* Li₄Mn₃O₈ (C2/m), temperature: 300: Boltzmann equation in r2SCAN+U mean relative phonon linewidth at 300 K (BTE, r2SCAN+U) 3.68 %, wave-like tunneling fraction of the lattice thermal conductivity at 300 K from the Boltzmann transport equation with r2SCAN+U 11.68 %
* SrCaZn (P4/nmm): r2SCAN r2SCAN electron-phonon resistivity at 300 K in the lowest-resistivity direction, including any SOC correction 25.14 uOhm cm, density × phonon-limited electrical resistivity at 300 K 82.7 μΩ cm g/cm³
* GaSe₃Tl (P2₁/c): perturbation theory (r2SCAN) electronic contribution to the dielectric constant as entered in AMSET 6.9
* sudburyite (PdSb) (P63/mmc): Eliashberg theory (on r2SCAN's linear response, with PBEsol's spin-orbit correction) λ_ep⟨(ħω)²⟩ 72.5 meV², logarithmic average phonon frequency ω_log in r2SCAN, including any spin-orbit correction 9.3 meV
* Al5As3S3 (Cm), start: r²SCAN, carriers: holes: G0W0 from r2SCAN m_h* (G0W0, lightest direction) 0.32 m₀, m_h* (G0W0, heaviest direction) 5.75 m₀, assured m*_DOS,h (G₀W₀) 0.70 m₀, hole complexity factor (G0W0) 1.8, assured hole complexity factor (G0W0) 1.8
* GaSbO₄ (gallium antimonate) (P2₁/c), element: Ga: harmonic phonons in HSE06 (as a correction to r2SCAN's) lowest ω_opt(Γ) from HSE06 (< 0 if imaginary) 139 1/cm, highest Γ-point phonon frequency without LO-TO splitting (HSE06) 820 1/cm, HSE06-calculated lowest vibrational frequency among modes that double the unit cell (negative for an unstable mode) 96 1/cm, HSE06 imaginary soft-mode frequency (most negative value, 0 if none) 0 1/cm, HSE06 maximum phonon frequency ω_max 821 1/cm, average vibrational frequency calculated with the HSE06 hybrid functional 411 1/cm
* Cu₂S₃SeSiZn (Cm): r2SCAN+rVV10 formation energy per atom -0.62 eV atom⁻¹
* rhombohedral antimony tritelluride (R-3m): rev-vdW-DF2 mean atomic volume 32.8 Å3/atom [experiment: volume = 31.24 Å³/atom (diffraction)]